DFT results

With HSE06@PBE, we obtain for Sn2GeSiO8 (space group No. 160) a computed direct gap E_g,dir of 4.119 eV.
With r2SCAN+rVV10, we obtain for Zr2S2SeTe (space group P3m1) a DOS near E_F (about ±0.2 eV) of 0.212 states/eV per atom.
With PET-OMat-S+D3(BJ) (machine-learned potential), we obtain for In6S2Se3Te4 (space group Cm) a bulk elastic modulus of 32 GPa.
With GFN1-xTB (tight binding), we obtain for wurtzite GaAs (space group P63mc) (-0.75% uniaxial strain along [11-20]) a lowest optical phonon frequency at Γ (imaginary shown as negative) of 46.68 cm^-1.
With r²SCAN, we obtain for TiHfSrBaO6 (space group No. 216) a formation energy from the elements of -3.58 eV atom⁻¹.
With GGA-PBE, we obtain for BiNbLi2O6 (space group No. 148) (+0.75% biaxial strain in the (0001) plane) a lattice parameter along the a axis of 5.305 angstrom, a c lattice constant of 14.37 angstrom, a mass density of 5.856 g/cm3, a mean nearest-neighbour distance of 1.999 angstrom, a min. O–1NN distance of 1.981 angstrom and a maximum first-shell bond length around oxygen of 2.140 angstrom.
Calculations on Fe3Mn (space group No. 221) with r2SCAN+rVV10 yield a DOS near E_F (about ±0.2 eV) of 0.619 states/eV per atom, an average Fermi velocity of 4.189 10⁵ m/s, a spin polarization near the Fermi level of -53.54 % and a max. atomic spin moment m_s of 3.573 μB.
With rSCAN, we obtain for VTiZrN3 (space group No. 164) (P-3m1 order with 0% unlike pairs) (remark: doubtful: it includes the strain energy of another functional's geometry) a formation energy from the elements of -1.66 eV atom⁻¹.
With vdW-DF2, we obtain for WSnO5 (space group No. 31) (-3% biaxial strain in the (001) plane) (remark: doubtful) a harmonic average of the effective mass of holes over crystal directions of 2.137 m_0.
With LDA, we obtain for MoWSiN (space group No. 25) a DOS near E_F (about ±0.2 eV) of 0.425 states/eV per atom and an average Fermi velocity of 3.670 10⁵ m/s.
With rSCAN, we obtain for AuCu3-type Sn3Th (-3% biaxial strain in the (001) plane) (remark: doubtful) a DOS near E_F (about ±0.2 eV) of 0.636 states/eV per atom, an average Fermi velocity of 6.370 10⁵ m/s and a total energy per atom referenced to zero strain of 9.986 meV atom⁻¹.
With MACE-MPA-0 (machine-learned potential), we obtain for Zr4C3N (space group No. 166) (+0.8% biaxial strain in the (10-10) plane) a total energy per atom referenced to zero strain of 2.937 meV atom⁻¹ and a mean in-plane normal stress in the tension-positive convention of 4.449 GPa.
With GGA-PBE, we obtain for CaPbS2 (space group P4/mmm) a bulk elastic modulus of 55 GPa.
With GGA-PBE, we obtain for Ba2CoB6O12 (space group R-3) a max. atomic spin moment m_s of 2.631 μB.
With r²SCAN, we obtain for cubic strontium titanate (+0.75% biaxial strain in the (001) plane) (remark: doubtful) a harmonic average of the effective mass of holes over crystal directions of 1.183 m_0.
Calculations on PbSi5Ge6 (space group No. 156) with GGA-PBEsol yield a DOS near E_F (about ±0.4 eV) of 0.142 states/eV per atom.
With GGA-PBE, we obtain for Ge2Si3C3Sn2 (space group No. 160) (+1.6% biaxial strain in the (0001) plane) a computed bandgap energy of 0.00 eV.
Calculations on Mo2S3Te (space group No. 44) (+0.75% biaxial strain in the (010) plane) with PBE+D3(BJ) yield an electron effective mass m* of 0.61 m_0.
Calculations on LiGe3P3 (space group No. 26) with GGA-PBE yield a formation energy from the elements of -0.20 eV atom⁻¹.
With PBE+U, we obtain for Ni8Gd3Sb4 (space group No. 225) a magnetization M of 1.48 μ_B/atom.
Calculations on Ge3TiO8 (space group No. 71) with GGA-PBE yield a harmonic average of the effective mass of holes over crystal directions of 1.510 m_0.
Calculations on Al8Te3Se3S2 (space group P3m1) with PBE+D3(BJ) yield an electron effective mass m* of 0.53 m_0.
Calculations on Ti2MoCN2 (space group Imm2) with GGA-PBEsol yield a volume of 9.7 Å3/atom.
With SevenNet-l3i5 (machine-learned potential), we obtain for Al5CoMoTi (space group No. 123) (+0.5% uniaxial strain along [100]) a total energy per atom referenced to zero strain of 0.007 meV atom⁻¹ and a σ (uniaxial, tension positive) of 0.027 GPa.
With GGA-PBEsol, we obtain for 2H-gallium phosphide a lattice parameter along the a axis of 3.830 angstrom, a c lattice constant of 6.313 angstrom, a mass density of 4.171 g/cm3 and a mean nearest-neighbour distance of 2.350 angstrom. Experiment gives GaP (F-43m) a density of 4.129 g/cm³ (300 K). Experiment gives GaP (P63mc) a = 3.842, c = 6.335 Å (nanostructure, synchrotron X-ray diffraction).
With GGA-PBEsol, we obtain for tantalum tetratelluride (space group No. 124) a lowest optical phonon frequency at Γ (imaginary shown as negative) of 53.19 cm^-1.
With GGA-PBE, we obtain for Sn2HfBa3O9 (space group No. 123) (-3% biaxial strain in the (001) plane) a computed direct gap E_g,dir of 1.835 eV.
Calculations on CdZnSSe (space group P3m1) with RPBE+U yield a volume of 25.4 Å3/atom.
Calculations on HgCd4Se5 (space group No. 186) with r²SCAN yield a formation energy from the elements of -0.65 eV atom⁻¹.
With rVV10, we obtain for a 2D form of Al2Bi2As3I3 (on the lattice of Bi2Al2As3Br3) (remark: doubtful) an electron affinity of 4.15 eV.
Calculations on Ti2PdNiSi4 (space group Pm) (at 3 GPa) with AM05 yield a computed bandgap energy of 0.00 eV.
With GGA-PBE, we obtain for Bi2GaIn (space group No. 160) a volume of 36.9 Å3/atom.